DFT results

Compound, Symmetry, System, Method, Remark, Result, measured
ordered Na0.5Li0.5Ta0.5Nb0.5O3, #146, -, PBE, -, calculated minimum direct band gap 3.202 eV, -
ordered NaTa0.5Nb0.5O3, #146, under uniaxial strain of +0.5% in the [0001] direction, PBE, -, unit cell dimension a 5.538 Å; lattice parameter c 13.89 Å; theoretical density 5.614 g/cc; average nearest-neighbour interatomic distance 2.025 Å; shortest center-to-vertex distance in the O coordination polyhedron 1.915 Å; maximum distance from O to its first-shell neighbors 2.098 Å, -
ordered Sn0.5Ge0.5Se, #36, -, rev-vdW-DF2, -, mean atomic volume 26 Å^3/atom, -
V3InN4, #221, -, PBEsol, not the ground state, E_form -0.5 eV/atom, -
CrRhGe, #46, -, PBE, -, E_form -0.2 eV/atom, -
Ni3Ag3Al2, #25, -, PBE, -, maximum distance from Ni to its first-shell neighbors 2.952 Å, -
GeSiO4, P21, -, MACE-MPA-0+D3(BJ) (machine-learned potential), -, mean atomic volume 15 Å^3/atom, -
CoAl, #166, -, PET-OMat-S (machine-learned potential), -, E_form -0.3 eV/atom, CoAl (Pm-3m): formation enthalpy = -26.4 kcal/mol (298 K)
Cs4Au6S5, #157, -, PBE, -, calculated minimum direct band gap 2.318 eV, -
Ba2CdOsO6, Fm-3m, at 3 GPa, HSEsol, -, largest local spin magnetic moment μ_spin 0.925 μ_B, -
Rb3K3Ag2O2, Pmmm, -, PBE0, doubtful: it includes the strain energy of another functional's geometry, energy relative to the ordered P-4m2 structure -2.058 meV/atom, -
Cd3PAs, #67, -, PET-OMat-S (machine-learned potential), without LO-TO splitting, ω_max(Γ) 237 cm^-1, -
MgHfH3, #63, -, r2SCAN, -, mean density of states in a window of roughly ±0.2 eV centred on EF 0.219 states/eV per atom, -
wurtzite GaAs, #186, -, SCAN, -, mean atomic volume 23 Å^3/atom, GaAs (F-43m): volume = 22.59 Å³/atom (diffraction)
TlVO2, P212121, -, r2SCAN, -, net spin moment 0.5 Bohr magnetons per atom, -
WSnO4, Pnna, "+2.4% biaxial strain in the (010) plane, other dimensions held", r2SCAN, doubtful, harmonic mean of the directional hole effective masses 2.846 mₑ, -
WNbTe4, #187, at p = 4 GPa, rev-vdW-DF2, -, calculated E_gap 0.0 eV, -
HfTaSe4, P2/m, "+2.4% biaxial strain in the (100) plane, other dimensions held", LAK, -, mean density of states in a window of roughly ±0.2 eV centred on EF 0.360 states/eV per atom, -
CoPt4Pd3Si8, #6, -, LDA, -, calculated E_gap 0.0 eV, -
CuInC2O6, #148, -, HSE06, -, calculated E_gap 2.1 eV, -
ordered CuCd0.5Zn0.5O2, #123, -, PBEsol, -, theoretical density 7.389 g/cc; average nearest-neighbour interatomic distance 2.179 Å; unit cell dimension a 4.357 Å; lattice parameter c 4.366 Å; mean Cu-site bond distance (CN = 6) 2.180 Å, -
ordered HgSe0.25Te0.75, #160, -, HSE06, -, calculated E_gap 0.0 eV, -
ordered Mg0.25Zn0.75O, #26, "Pmc21 ordering, 33% unlike pairs", PBE, -, energy relative to the ordered Pmn21 structure -1.054 meV/atom, -
CuAu-ordered Ga0.5Al0.5As, #115, -1.5% equibiaxial strain in (001), rSCAN, -, CBM effective mass 0.16 mₑ, -